Simulation summary

| formula | space group | case | measured | functional | result |
|---|---|---|---|---|---|
| triclinic Mg₂V₂O₇ | - | ε_[010] = +0.5%, uniaxial | - | DFT-LDA | calculated smallest direct gap 2.950 eV |
| ordered WS₁.₅Te₀.₅ | - | two-dimensional structure | - | LDA (VWN) | calculated smallest direct gap 1.549 eV |
| orthorhombic KTlCdSiS₄ | I222 | - | - | HSE06 hybrid DFT | calculated smallest direct gap 3.839 eV |
| beta-tridymite SiO₂ | - | - | SiO2 (P42/mnm): optical gap = 8.75 eV (single crystal, 290 K, optical absorption threshold) | HSE06 hybrid DFT | calculated smallest direct gap 7.186 eV |
| tetragonal RbGaHf₂O₆ (rubidium gallium hafnium oxide) | P4/mmm | at 2.5 GPa | - | HSE06@PBE | calculated smallest direct gap 3.469 eV |
| gamma-GaSe | R3m | ε_[11-20] = +1%, uniaxial | GaSe (phase not stated): hole mass = 0.5 m_e (density-of-states, approximate value, p-type, Hall constant); unstrained GaSe (R3m): band gap = 2.0 eV | HSE06+D3 | calculated smallest direct gap 1.801 eV; hole mass (harmonic mean over directions) 0.348 m_e |
| RbLiGeF6 | P312 | +3% biaxial strain in the (11-20) plane | - | HSE06 hybrid DFT | calculated smallest direct gap 8.539 eV; median energy of the optical transitions 18.39 eV; energy relative to the unstrained cell 3.160 meV/atom; mean in-plane stress, positive in tension 1.364 GPa |
| TlLaIn2Cl6 | R3 | - | - | DFT (PBEsol) | calculated smallest direct gap 3.315 eV |
| tetragonal BiOBr | P4/nmm | under biaxial strain of -4.5% in the (001) plane | unstrained BiOBr (P4/nmm): smallest direct gap = 3.0 eV (293 K, optical absorption) | r2SCAN+D3(BJ) | calculated smallest direct gap 3.495 eV |
| Mg2Hg4SSe5 | P3m1 | -3% biaxial strain in the (0001) plane | - | ωB97X | calculated smallest direct gap 4.459 eV |
| orthorhombic NaAlZr₂O₆ (sodium aluminum zirconium oxide) | Pmm2 | - | - | HSE06@PBE | calculated smallest direct gap 4.330 eV |
| monoclinic Cu₂ZnGeS₂Te₂ | C2 | ε_biax = +2.4% in the (001) plane, all other strains zero | - | HSEsol+SOC | calculated smallest direct gap 0.805 eV |
| tetragonal AgAlSe₂ (silver aluminum selenide) | P-4m2 | under biaxial strain of +3% in the (001) plane | unstrained AgAlSe2 (I-42d): band gap = 2.55 eV | HSEsol | calculated smallest direct gap 1.543 eV; median energy of the optical transitions 6.243 eV |
| Bi2SbAsS6Se2 | P1 | on the lattice of In2SbAsS6Se2 | - | HSE06 hybrid DFT | calculated smallest direct gap 2.542 eV |
| monoclinic BeCdHgSe₃ (beryllium cadmium mercury selenide) | Cm | - | - | DFT (PBEsol) | calculated smallest direct gap 0.524 eV |
| tetragonal RbCdCl₂Br | P4/mmm | - | - | GW (G0W0 from HSE06) | calculated smallest direct gap 4.597 eV |